Calculated properties

Formula; Space group; Case; expt.; Functional; Remark; Result
magnesium peroxide; Cmcm; -; MgO2 (Pa-3): formation enthalpy = -622 kJ/mol (298 K); MACE-MPA-0+D3(BJ) (machine-learned potential); -; formation energy per atom -1.73 eV/atom
Cs4SnPbSb4; I222; -; -; r²SCAN; -; volume 48.9 A^3/atom
Fe5As; Cmmm; -; -; PBEsol; -; volume 11.2 A^3/atom
Sr2CdBr6; P-31m; under 1.5 GPa pressure; -; rVV10; -; volume 32.0 A^3/atom
CrHfAs2; P-3m1; -2% biaxial strain in the (0001) plane; -; HSEsol; -; volume 17.6 A^3/atom
chalcopyrite MgSnP2; -; -; -; r²SCAN; -; volume 25.0 A^3/atom
Ca4Ag3AuSb4; Imm2; -; -; mBEEF; -; density of states N(E) averaged over approximately EF ± 0.4 eV 0.114 states/eV per atom
Ti2TaCu6; P6/mmm; -; -; EAM (force field); without LO-TO splitting; highest phonon wavenumber at q = 0 (without LO–TO splitting) 254 1/cm
CsLiSnBr6; P312; -; -; HSE06; -; computed VBM–CBM gap 3.18 eV
Tl2PBi; I-42d; -; -; r²SCAN+D3(BJ); -; volume 33.1 A^3/atom
AgCuAl2S4; I-4; -; -; PBEsol; -; formation energy per atom -0.80 eV/atom
weberite-type La3TaO7; Cmcm; uniaxial ε_[010] = -3%, ε⊥ = 0; unstrained La3TaO7 (orthorhombic weberite, Cmcm): band gap = 4.6 eV; SCAN+rVV10; -; computed VBM–CBM gap 3.80 eV
vacancy-ordered double perovskite rubidium hexachlorostannate; Fm-3m; -; volume = 28.94 Å³/atom (diffraction); MACE-MPA-0 (machine-learned potential); -; volume 31.5 A^3/atom
BaZr2As2; I4/mmm; -; -; PET-MAD-S 1.6 (machine-learned potential); -; "elastic stiffness coefficient c44 21.05 GPa; Poisson's ratio (Voigt–Reuss–Hill average) 0.315; aggregate compressional wave velocity VP 3.795 km s⁻¹; aggregate shear-wave velocity VS 1.973 km s⁻¹; θD^el 220.5 K"
CdCuTeF; P4/nmm; -; -; HSE06; without LO-TO splitting; highest phonon wavenumber at q = 0 (without LO–TO splitting) 273 1/cm
LiTaN2; I-42d; on the lattice of LiVN2; -; vdW-DF-cx; -; computed VBM–CBM gap 1.94 eV
CdHg3SSeTe2; Cm; -; -; r²SCAN; -; "highest zone-center phonon frequency of the computed cell 240.2 1/cm; formation energy referenced to the P-42m phases of Cd4SSeTe2 and Hg4SSeTe2 3.061 meV per atom"
Pb4ZnS5; I-4m2; -; -; HSE06; -; computed lowest direct band-gap energy E_dir 1.337 eV
YScZn6; P4/mmm; -; -; MS0; -; density of states N(E) averaged over approximately EF ± 0.2 eV 0.276 states/eV per atom
Mg2Zr2Zn; I4/mmm; -; -; MACE-MPA-0 (machine-learned potential); -; volume 20.6 A^3/atom
ScAgSe2; R3m; -; -; RPA@r²SCAN; -; formation energy per atom -1.24 eV/atom
trinickel aluminide; Fm-3m; -; -; optPBE-vdW; -; wavenumber of the lowest-lying optical phonon at the Brillouin zone centre (negative if imaginary) 175.8 1/cm
BiN2F5; Immm; +3.6% shear deformation between [010] and [100]; -; HSE06+D3(BJ); -; computed VBM–CBM gap 4.68 eV
HfSn3Zr4O2; Fmmm; -; -; MACE-MPA-0 (machine-learned potential); -; formation energy per atom -0.97 eV/atom
W2Rh3Zn; P4/mmm; -; -; MVS; -; density of states N(E) averaged over approximately EF ± 0.2 eV 0.504 states/eV per atom
Ba2InAuAs2; P-6m2; -; -; PBEsol; -; bulk modulus K 46 GPa
K2AgIrCl6; P-3m1; +0.5% strain applied along the [1-100] axis; -; MACE-MPA-0 (machine-learned potential); without LO-TO splitting; highest phonon wavenumber at q = 0 (without LO–TO splitting) 299 1/cm
Cs2KRbPt2C4; Cm; -; -; PBEsol; doubtful: differences from other cells or methods may come from unequal k-meshes, smearings or other settings; highest zone-center phonon frequency of the computed cell 1809 1/cm
Be3CdZn3Se7; R3m; lattice parameters set to Be3CdZn3S7 values; -; HISS; -; computed VBM–CBM gap 2.67 eV
Ca2In2S5; P-3m1; +1.6% biaxial strain in the (0001) plane; -; HSE06+D3; -; "computed lowest direct band-gap energy E_dir 1.569 eV; strain energy per atom 3.880 meV per atom; mean in-plane stress σ∥ (positive = tensile) 1.548 GPa"
Mg2PtO4; Cmmm; -; -; PBEsol; without LO-TO splitting; highest phonon wavenumber at q = 0 (without LO–TO splitting) 589 1/cm
MgCu2PbTe4; I-42m; -; -; r²SCAN; -; wavenumber of the lowest-lying optical phonon at the Brillouin zone centre (negative if imaginary) 43.82 1/cm